DFT results

PBEsol run on Fr3Bi intermetallic, (110) slab, ca. 10 Å thick, outermost francium exchanged for lithium finished: mean distance to the nearest neighbour = 3.560 Å, height between the outermost atoms = 6.922 Å, distance from a replaced site to the nearest atom of the rest of the film = 3.547 Å
PET-MAD-S 1.6 (machine-learned potential) run on La2PdPtGa4Al8 [I4/mmm] finished: volume = 18.8 Å³ per atom
r²SCAN+rVV10 run on PtNi3Si4 (platinum nickel silicide) [P21/m, No. 11], (0 1 0) surface plane, 8.5 Å thin film (remark: doubtful: it includes the strain energy of another functional's geometry) finished: surface energy = 2.10 J/m²
PBEsol run on MoW3O6 [R3] finished: density of states within about 0.4 eV of the Fermi level = 0.133 states/eV per atom, energy of mixing from Mo2O3 and W2O3 in the R-3c structure = -5.959 meV/atom
r²SCAN-L run on FeCo4Pt5 [Pmmm] finished: magnetic moment = 1.23 μB per atom
LDA run on MgMoO4 (magnesium molybdenum oxide) [C2/c, No. 15] finished: calculated widest gap near the Fermi level = 2.850 eV, calculated gap between filled and empty levels = 2.850 eV; vs experiment: MgMoO4 (C2/m): band gap 4.97 eV (single crystal, optical absorption edge)
HISS run on FeNi2 intermetallic [Cmcm, No. 63], (0 0 1) surface plane, 8.7 Å thin film (remark: doubtful: it includes the strain energy of another functional's geometry) finished: surface energy = 1.53 J/m²
r2SCAN run on Ba8Ag2AsP [C2/m] finished: formation energy = -0.56 eV per atom
WC run on ordered InTe0.5S0.5 [Pmn21, No. 31] finished: hole mass (harmonic mean over directions) = 0.410 m_e
HSE06 run on Hg3Zn5SSe7 [Pm], neutral Zn vacancy (site 4 of 5), 32-atom cell, from the pure elements (remark: doubtful: it includes the strain energy of another functional's geometry) finished: formation energy = 4.10 eV
LDA run on NiAg2Cu4 intermetallic [I4mm, No. 107], (1 0 0) surface plane, 5.5 Å thin film (remark: doubtful: it includes the strain energy of another functional's geometry) finished: surface energy = 2.10 J/m²
r²SCAN+SOC run on Pt8In intermetallic [I4/mmm, No. 139] finished: density of states within about 0.2 eV of the Fermi level = 0.954 states/eV per atom